Computed values

| Crystal | Symmetry | System | experiment | Theory | Remark | Volume per atom [Å^3/atom] |
|---|---|---|---|---|---|---|
| Cd3SnSeTe3 | Amm2 | - | - | PET-MAD-S 1.6 (machine-learned potential) | - | 32.9 |
| YSc2GaN4 | Cm | - | - | SOGGA11 | - | 11.8 |
| ZnCuRuMg | Pmmm | (001) plane strained biaxially by +1.2% | - | DFT-LDA | - | 13.3 |
| Cu3AsS4 | Pc | - | Cu3AsS4 (Pmn21): volume 18.46 Å³/atom (diffraction) | DFT (PBEsol) | doubtful: it relaxed to a cell whose proportions differ from the given one's by over 8% | 17.5 |